First-principles data

Q: What does MACE-MPA-0 (machine-learned potential) give for Zr<sub>4</sub>AuIn (P2/m, No. 10)?
A: The volume is 21.9 Å³/atom.

Task: estimate the DFT (r2SCAN) result for CaCuRuGe<sub>2</sub> (I-4m2, No. 119).
Answer: phonon-limited resistivity at 300 K 30.9 μΩ cm

Q: What does PET-OMat-S (machine-learned potential) give for YScN<sub>2</sub> (P3m1, No. 156)?
A: The volume is 13.1 Å³/atom.

Task: estimate the DFT (r2SCAN) result for WNbC2 (Pmm2).
Answer: density of states within about 0.2 eV of the Fermi level 0.605 states/eV per atom and mean Fermi velocity 3.710 10⁵ m/s

Task: estimate the hybrid DFT (HSE06) result for TiPdNiGa (F-43m, No. 216).
Answer: bulk modulus 176 GPa

Task: estimate the DFT (PBEsol) result for Pb<sub>2</sub>GeSe<sub>2</sub>Te (P3m1, No. 156) (on the lattice of Pb2SnSe2Te) (remark: without LO-TO splitting).
Answer: highest zone-center phonon frequency 152 cm-1

When unstrained Cu3SbS4 (famatinite, I-42m) is measured, the band gap is 0.74 eV (298 K).
Q: What does r2SCAN+rVV10 give for Cu3SbS4 (P-43m) (+2.4% uniaxial strain along [111], other dimensions held)?
A: The calculated band gap is 0.00 eV.

Q: What does HLE17 give for NbLuS₄ (No. 15)?
A: The hole mass (harmonic mean over directions) is 0.546 m_e.

Task: estimate the PET-MAD-S 1.6 (machine-learned potential) result for RbKS (F-43m, No. 216).
Answer: bulk modulus 19 GPa

Q: What does DFT-LDA give for Li<sub>3</sub>H<sub>3</sub>P<sub>2</sub> (Pm, No. 6) (remark: doubtful: it includes the strain energy of another functional's geometry)?
A: The formation energy is -0.39 eV/atom.

Q: What does PET-OMat-S (machine-learned potential) give for SrPdAl<sub>3</sub> (I4mm, No. 107) (+1.12% shear strain between [001] and [110])?
A: The energy relative to the unstrained cell is 0.285 meV/atom and the shear stress is 0.400 GPa.

Q: What does DFT-LDA give for Sc4Zr (I4/m)?
A: The volume is 22.1 Å³/atom.

Task: estimate the hybrid DFT (HSE06) result for In<sub>5</sub>Ga<sub>2</sub>P<sub>5</sub>As<sub>2</sub> (R3m, No. 160) (at 3 GPa) (remark: without LO-TO splitting).
Answer: highest zone-center phonon frequency 388 cm-1

Task: estimate the DFT-LDA result for WRuAl (I4mm, No. 107).
Answer: volume 13.8 Å³/atom

Q: What does PET-OMAD-S (machine-learned potential) give for Pb<sub>2</sub>GeSn (Pmm2, No. 25)?
A: The formation energy is 0.21 eV/atom.

In experiments on unstrained CoSi2 (Fm-3m), the resistivity is 17.25 μΩ cm.
Q: What does DFT (r2SCAN) give for fluorite-type cobalt disilicide (Fm-3m, No. 225) (-1% uniaxial strain along [111])?
A: The phonon-limited resistivity at 300 K is 8.9 μΩ cm.

Q: What does PBE0 give for zincblende SiGe (F-43m, No. 216) (+2.25% uniaxial strain along [110], other dimensions held)?
A: The calculated smallest direct gap is 2.984 eV.

Q: What does hybrid DFT (HSE06) give for cubic Laves phase TiCr<sub>2</sub> (+1.12% shear strain between [001] and [110]) (remark: without LO-TO splitting)?
A: The highest zone-center phonon frequency is 409 cm-1.

Q: What does DFT (PBEsol) give for Pd<sub>3</sub>Se<sub>2</sub> (R32, No. 155) (at 5 GPa)?
A: The volume is 17.6 Å³/atom.

Experimentally, unstrained BaO (rocksalt, Fm-3m) has a band gap of 4.0 eV.
Q: What does EV93 give for rocksalt barium oxide (Fm-3m, No. 225) (-1.2% biaxial strain in the (001) plane)?
A: The calculated band gap is 2.38 eV.

Task: estimate the PET-OMat-S (machine-learned potential) result for Al<sub>4</sub>SbAs<sub>3</sub> (Pm-3m, No. 221).
Answer: shear modulus (Hill average) 28.18 GPa, Young's modulus (Hill average) 74.90 GPa, highest zone-centre vibration of the computed cell 288.2 cm⁻¹, Poisson's ratio (Hill average) 0.329, longitudinal speed of sound in a polycrystal 4.862 km/s and transverse speed of sound in a polycrystal 2.453 km/s

When AgAlSe2 (I-42d) is measured, the volume is 23.83 Å³/atom (diffraction).
Q: What does PET-OMAD-S (machine-learned potential) give for chalcopyrite silver aluminum selenide?
A: The volume is 24.1 Å³/atom.

Task: estimate the MACE-MPA-0 (machine-learned potential) result for NiCu<sub>2</sub> (P-62m, No. 189).
Answer: volume 11.6 Å³/atom

Task: estimate the vdW-DF3-opt1 result for YNi<sub>4</sub>Sn (Cmmm, No. 65).
Answer: density of states within about 0.2 eV of the Fermi level 0.764 states/eV per atom

Task: estimate the SCAN result for Al4PAs2Sb (I-42m).
Answer: hole mass (harmonic mean over directions) 0.313 m_e

Task: estimate the DFT (r2SCAN) result for Ti<sub>2</sub>TaC<sub>3</sub> (P-3m1, No. 164).
Answer: lowest optical phonon at the zone centre (negative if imaginary) 131.6 cm⁻¹

Task: estimate the DFT (PBEsol) result for Co<sub>3</sub>Zn (P4/mmm, No. 123).
Answer: elastic constant C12 101.1 GPa, elastic constant C13 169.7 GPa, elastic constant C33 243.7 GPa, elastic constant C44 135.3 GPa, largest spin moment on one atom 1.660 μB and Poisson's ratio (Hill average) 0.309

Q: What does r2SCANh give for In<sub>6</sub>PSb<sub>5</sub> (C222, No. 21)?
A: The volume is 33.1 Å³/atom.

Q: What does DFT (PBEsol) give for MgCdZn<sub>3</sub>O<sub>5</sub> (R3m, No. 160) (remark: without LO-TO splitting)?
A: The highest zone-center phonon frequency is 614 cm-1.

Task: estimate the PET-MAD-S 1.6 (machine-learned potential) result for GaAl<sub>4</sub>P<sub>2</sub>As<sub>3</sub> (Imm2, No. 44).
Answer: shear modulus (Hill average) 42.83 GPa, Young's modulus (Hill average) 107.0 GPa, Poisson's ratio (Hill average) 0.250, Vickers hardness (empirical estimate) 6.468 GPa, longitudinal speed of sound in a polycrystal 6.038 km/s and transverse speed of sound in a polycrystal 3.488 km/s

Task: estimate the r2SCAN+rVV10 result for NaRuF₆ (R-3) ((0001) plane strained biaxially by +1%).
Answer: net magnetic moment 0.38 μB/atom

Task: estimate the DFT (r2SCAN) result for CsAsSTe (R3m) (remark: doubtful).
Answer: hole mass (harmonic mean over directions) 0.523 m_e